L1₁-ordered PtCu was studied in MS2, where its density of states within about 0.2 eV of the Fermi energy equals 0.453 states/eV per atom and its mean Fermi velocity ⟨v_F⟩ equals 7.087 10⁵ m/s.
Within LDA, 3C-SiC (F-43m) (+2.4% uniaxial strain along [001]) is found to have an average volume per atom of 10.3 Å^3/atom. In experiments on unstrained SiC (F-43m), the volume is 10.35 Å³/atom (diffraction).
MoHfP₂ (P3̄m1) was studied in PBE, where its E_f equals -0.85 eV atom⁻¹.
CaZn₂S₂Se (Imm2) was studied in HSE06@PBE, where its calculated bandgap energy equals 2.88 eV.
Within PBEsol, ZrMn₄Al₈ (I4/mmm) (under 4 GPa) is found to have a density of states within about 0.4 eV of the Fermi energy of 0.634 states/eV per atom.
ZrS₂ (Pca2₁) (uniaxial strain ε = -0.75% along [100]) was studied in PBEsol, where its distance from zirconium to the furthest atom in its first coordination sphere equals 2.677 Å and its mean lateral strain ε_lat equals 0.272 %.
Ga₃Al₂Sb₅ (R3m) (uniaxial strain ε = -1.5% along [11̄00]) was studied in PBEsol, where its average volume per atom equals 28.7 Å^3/atom.
Within PBE, Mg₂Zn (P6̄m2) is found to have an average volume per atom of 20.0 Å^3/atom.
A 2D form of ZrPtS₂Se₂ (uniaxial ΔL/L_0 = +0.75% along the in-plane direction orthogonal to a shortest lattice vector) was studied in revPBE, where its calculated bandgap energy equals 0.60 eV.
Within GW (G₀W₀@LDA), rutile SnO₂ is found to have a calculated E_g (direct) of 2.175 eV. Experiment gives SnO2 (P42/mnm) a band gap of 3.6 eV (tetragonal).
Pd was studied in GFN1-xTB (tight binding), where its average volume per atom equals 15.8 Å^3/atom. When it is measured, the volume is 14.71 Å³/atom (diffraction).
Within rev-vdW-DF2, WMoS₂Te₂ (P6̄m2) is found to have a shear modulus (VRH average) of 33.66 GPa, an isotropic Young's modulus in the Voigt–Reuss–Hill (VRH) scheme of 82.67 GPa, a single-crystal elastic constant C11 of 158.6 GPa, a single-crystal elastic constant C12 of 58.54 GPa, a single-crystal elastic constant C13 of 12.54 GPa and a single-crystal elastic constant C33 of 53.87 GPa.
Within LDA, Fe₄N (P4̄3m) is found to have a density of states within about 0.2 eV of the Fermi energy of 1.184 states/eV per atom.
Within PET-OMat-S+D3(BJ) (machine-learned potential), Cd₂HgS₃ (I4̄m2) (+1% isotropic strain within the (001) plane) is found to have a frequency of the lowest Γ-point optical mode (negative values denote imaginary frequencies) of 33.77 1/cm.
Within PBEsol, Ge₃SiO₈ (C2/m) is found to have a m_h* (harmonic average over directions) of 1.269 mₑ.
Ti₄CN₃ (Cmmm) (-1% isotropic strain within the (001) plane) was studied in r2SCAN, where its distance from titanium to the furthest atom in its first coordination sphere equals 2.136 Å and its ε_zz (z normal to the (001) plane) equals 0.570 %.
K₃SbAs₂Cl₂ (Fmm2) (under 3 GPa) was studied in SCAN (remark: doubtful), where its density of states within about 0.2 eV of the Fermi energy equals 0.130 states/eV per atom.
Within MACE-MPA-0 (machine-learned potential), CaLa2NbO6 (P21/c) is found to have a shear modulus (VRH average) of 44.12 GPa and an isotropic Young's modulus in the Voigt–Reuss–Hill (VRH) scheme of 118.7 GPa.
Within rev-vdW-DF2, Nb2S2TeSe (R3m) (+1.5% biaxial strain in the (0001) plane) is found to have a density of states within about 0.4 eV of the Fermi energy of 0.741 states/eV per atom.
NaCl-type YAs (under 1.5 GPa) was studied in PBE, where its a equals 5.784 Å, its calculated density equals 5.622 g/cm³, its average nearest-neighbor distance ⟨d_NN⟩ equals 2.892 Å, its shortest bond length from As to its first coordination sphere equals 2.892 Å, its distance from arsenic to the furthest atom in its first coordination sphere equals 2.892 Å and its ΔV/V_0 equals -1.867 %. When YAs (Fm-3m) at ambient pressure is measured, the density is 5.59 g/cm³ (298 K). When YAs (NaCl structure, Fm-3m) at ambient pressure is measured, a = 5.796 Å.
orthorhombic FeSe (Cmme) (-0.75% isotropic strain within the (001) plane) was studied in r2SCAN+rVV10, where its total magnetic moment per atom equals 0.00 μB/atom.
In₂Al₂P₃As (R3m) (-2.4% isotropic strain within the (0001) plane) was studied in RPBE, where its calculated bandgap energy equals 1.26 eV.
Within MACE-MPA-0 (machine-learned potential), Ta₂NbC₃ (Immm) (uniaxial strain ε = -3.6% along [100]) is found to have a strain energy E_s of 23.88 meV per atom and a σ_uniaxial (tensile > 0) of -19.03 GPa.
Within PBE+U, LiNiHfO₄ (Cmcm) is found to have an average volume per atom of 11.3 Å^3/atom.